Computed values

HSE06+D3 run on HgTeSeS (space group C2/m) finished: calculated bandgap energy = 1.13 eV
Stillinger-Weber (force field) run on monoclinic Cd₃Zn₃S₂Te₄ (space group No. 8) finished: average volume per atom = 27.9 Å3/atom
LDA run on tetragonal Y₄Hg₃Zn (space group No. 123), at p = 8 GPa finished: calculated bandgap energy = 0.00 eV
PBEsol run on trigonal Ti₃NbAl₂C₂ (space group No. 156) finished: mean density of states in a window of roughly ±0.2 eV centred on E_F = 0.367 states/eV per atom
r2SCAN run on hexagonal dimanganese nitride (space group No. 194) finished: average volume per atom = 8.6 Å3/atom
PBEsol run on rhombohedral CsLi₂BiBr₆ (space group No. 148), (101̄0) in-plane biaxial strain of +1%, no out-of-plane cell relaxation finished: static dielectric constant = 9.1
HSE06 run on tetragonal PtCu₂Al (space group No. 123) finished: mean density of states in a window of roughly ±0.4 eV centred on E_F = 0.282 states/eV per atom
PET-OMat-S+D3(BJ) (machine-learned potential) run on triclinic Y₂Cl₂I₃Br (space group No. 1) finished: average volume per atom = 37.9 Å3/atom
r2SCAN run on rhombohedral In₂Ga₃N₅ (space group No. 160) finished: harmonic mean of the directional hole effective masses = 0.288 m_0
r2SCAN run on CaRu2GeP (space group I4mm) finished: 300 K lattice-scattering resistivity in the basal plane = 29.50 μΩ·cm, phonon-limited electrical resistivity ρ_c at room temperature = 22.34 μΩ·cm, total EPC strength λ = 0.365, 300 K electron mean free path = 6.208 nm
r2SCAN+rVV10 run on trigonal SnTaS₃Se (space group No. 156) finished: average volume per atom = 22.1 Å3/atom
PET-OMat-S (machine-learned potential) run on monoclinic SrMg₃SnN₄ (space group No. 8) finished: average volume per atom = 14.5 Å3/atom
HSE12s run on Ti6Ga2C (space group P4/mmm) finished: calculated bandgap energy = 0.00 eV
LDA run on orthorhombic SrPtZnSi₂ (space group No. 22) finished: mean density of states in a window of roughly ±0.4 eV centred on E_F = 0.357 states/eV per atom
HSE06 run on rhombohedral HgZn₄SSe₄ (space group No. 160) (remark: without LO-TO splitting) finished: ω_max(Γ) = 315 cm⁻¹
r2SCAN run on CsAg2ScP2O8 (space group P-3m1) finished: softest optical mode frequency at q = 0 (negative if unstable) = -177.1 cm⁻¹
PET-OMAD-S (machine-learned potential) run on TaNb2W2Ti (space group Cmmm) finished: bulk modulus = 175 GPa
PBEsol run on trigonal Li₃LaBi₂ (space group No. 164) finished: ρ_calc = 6.754 g/cm^3, ⟨d_NN⟩ = 2.908 Å, a-axis lattice constant = 4.687 Å, cell length c = 7.466 Å, mean bond length between the La site and its 14 nearest neighbours = 3.574 Å; vs measured: a = 4.701, c = 7.543 Å (200 K, diffraction)
r2SCAN+rVV10 run on monoclinic BeZn₄Se₂Te₃ (space group No. 8) finished: m_e* = 0.14 m_0
LDA run on tetragonal In₃Sn (space group No. 139) finished: formation energy from the elements = 0.00 eV/atom
r2SCAN run on tetragonal LiCuSc₂Se₄ (space group No. 121), under +1.8% shear between [100] and [001] finished: E_strained − E_unstrained = 0.383 meV/atom, shear stress σ_s = 0.268 GPa
PBEsol run on SnS2 (space group Fd-3m) finished: average volume per atom = 23.2 Å3/atom
r2SCAN run on D022 NbNi₃, ε_[001] = -1%, uniaxial finished: softest optical mode frequency at q = 0 (negative if unstable) = 185.4 cm⁻¹
TASK run on rhombohedral zirconium diselenide (space group No. 166), same cell size and shape as ZrS₂ finished: calculated bandgap energy = 0.35 eV; vs measured: unstrained ZrSe2 (P-3m1): band gap = 1.18 eV
PBEsol run on triclinic Nd₂W₂O₉ (space group No. 2) finished: formation energy from the elements = -2.77 eV/atom
r2SCAN run on AuAl (space group Pnma) finished: softest optical mode frequency at q = 0 (negative if unstable) = 44.38 cm⁻¹
PBEsol run on tetragonal Sr₂PtAuN (space group No. 123) finished: mean density of states in a window of roughly ±0.2 eV centred on E_F = 0.386 states/eV per atom, G_Hill = 37.92 GPa, Young's modulus (Voigt–Reuss–Hill average) = 97.63 GPa, c11 = 116.0 GPa, c12 = 26.13 GPa, c13 = 44.21 GPa
optB88-vdW run on chalcopyrite ZnSiSb₂, +0.5% equibiaxial strain in (100) finished: calculated bandgap energy = 0.19 eV
HSE06+D3(BJ) run on rhombohedral CuSnS₃ (space group No. 148) finished: formation energy from the elements = -0.28 eV/atom
HSE06 run on monoclinic Mg₈SeSTe₆ (space group No. 6), ε_[010] = +2%, uniaxial finished: softest optical mode frequency at q = 0 (negative if unstable) = 44.97 cm⁻¹
PBEsol run on rhombohedral Sr₂PtCu₃ (space group No. 166), same cell size and shape as Sr₂PtPd₃ finished: ρ × λ parallel to the c axis = 18.31 10⁻¹⁶ Ω m²
TM run on ScInS2 (space group R3m) finished: average volume per atom = 22.0 Å3/atom